| Compound | Space group | System | observed | Method | Remark | Top optical phonon [cm-1] |
|---|---|---|---|---|---|---|
| Ga3AuMg2 | Pmm2, orthorhombic | - | - | PET-OMat-S (machine-learned potential) | doubtful: it relaxed to a cell whose proportions differ from the given one's by over 8%; without LO-TO splitting | 220 |
| In3BP4 | Amm2, orthorhombic | - | - | PET-MAD-S 1.6 (machine-learned potential) | without LO-TO splitting | 586 |
| Al2GaCo3 | P4/mmm, tetragonal | - | - | MACE-MPA-0 (machine-learned potential) | without LO-TO splitting | 359 |
| SnTl2Te | I-42d, tetragonal | - | - | DFT (PBEsol) | without LO-TO splitting | 156 |
| RbYIn2Br6 | R3 | - | - | SevenNet-0 (machine-learned potential) | without LO-TO splitting | 156 |
| monoclinic Ga2Se3 | - | +0.8% isotropic strain within the (001) plane | - | DFT (PBEsol) | without LO-TO splitting | 277 |
| cubic perovskite YbCsCl3 | - | uniaxial strain ∥ [110]: +0.8% | - | r2SCAN meta-GGA | without LO-TO splitting | 237 |
| ZnTi2Ge3 | Amm2, orthorhombic | -1% isotropic strain within the (100) plane | - | r2SCAN meta-GGA | without LO-TO splitting | 314 |
| CdAg2GeTe2Se2 | C2, monoclinic | +1.5% isotropic strain within the (100) plane | - | r2SCAN meta-GGA | without LO-TO splitting | 249 |
| Pb2SrK2Se4 | C2/m, monoclinic | - | - | HSE06 hybrid DFT | without LO-TO splitting | 180 |
| Zn7CdS7Se | P3m1, trigonal | - | - | r2SCAN meta-GGA | without LO-TO splitting | 339 |
| InAuS2 | P-4m2, tetragonal | - | - | DFT (PBEsol) | without LO-TO splitting | 287 |
| NiAsSe | Pmn2_1, orthorhombic | - | - | SevenNet-l3i5 (machine-learned potential) | without LO-TO splitting | 239 |
| Ga2In3N4As | R3m, rhombohedral | uniaxial strain ∥ [0001]: +2.25% | - | r2SCAN meta-GGA | without LO-TO splitting | 642 |
| double perovskite InNaCs2Cl6 | - | with the lattice vectors of Cs2AgInCl6 | unstrained InNaCs2Cl6 (Fm-3m): highest zone-centre phonon 292 cm⁻¹ (powder, Raman spectroscopy) | DFT (PBEsol) | without LO-TO splitting | 296 |
| YPd2Ge2 | I4/mmm | +1% uniaxial strain along [100] | - | HSE06 hybrid DFT | without LO-TO splitting | 266 |
| La3Zn2Ga | P4/mmm | +1.5% biaxial strain in the (100) plane, other dimensions held | - | DFT (PBEsol) | without LO-TO splitting | 117 |
| ZnV2Zr3 | P4/mmm, tetragonal | - | - | DFT (PBEsol) | not the ground state; doubtful; without LO-TO splitting | 221 |
| NaIn2Cl3 | Immm | - | - | PET-MAD-S 1.6 (machine-learned potential) | without LO-TO splitting | 176 |
| AlB3N3P | Cm | - | - | PET-OMat-S (machine-learned potential) | without LO-TO splitting | 1331 |
| AgKF6 | R-3m, rhombohedral | pressurized to 3 GPa | - | DFT (PBEsol) | without LO-TO splitting | 630 |
| FeKO3 | R3, rhombohedral | - | - | DFT (PBEsol) | without LO-TO splitting | 665 |
| In4BiNi | P4/mmm, tetragonal | - | - | DFT (PBEsol) | without LO-TO splitting | 180 |
| ZrPd3Au2 | Cmmm | - | - | DFT (PBEsol) | without LO-TO splitting | 201 |
| Sn3HfO8 | C2/m, monoclinic | - | - | DFT (PBEsol) | without LO-TO splitting | 750 |
| InZnRh2 | P4/mmm, tetragonal | +2% isotropic strain within the (110) plane | - | DFT-LDA | without LO-TO splitting | 219 |
| Ca2CuO3 | Immm | -2% uniaxial strain along [100] | unstrained Ca2CuO3 (Immm): highest zone-centre phonon 670 cm⁻¹ (powder, FTIR transmission) | r2SCAN meta-GGA | without LO-TO splitting | 654 |
| TaLaC2 | R-3m, rhombohedral | - | - | PET-OMat-S (machine-learned potential) | without LO-TO splitting | 619 |
| ilmenite-type SnZnO3 | R-3, rhombohedral | -3% isotropic strain within the (0001) plane | - | DFT (PBEsol) | without LO-TO splitting | 641 |
| MnCo7 | Fm-3m | - | - | SevenNet-l3i5 (machine-learned potential) | without LO-TO splitting | 306 |
| r-BN | - | uniaxial strain ∥ [11-20]: -2% | unstrained BN (rhombohedral, ABC stacking, R3m): highest zone-centre phonon 1366 cm⁻¹ (powder, Raman spectroscopy) | rev-vdW-DF2 | without LO-TO splitting | 1404 |
| RbPdO6Br | P312 | - | - | r2SCAN meta-GGA | without LO-TO splitting | 668 |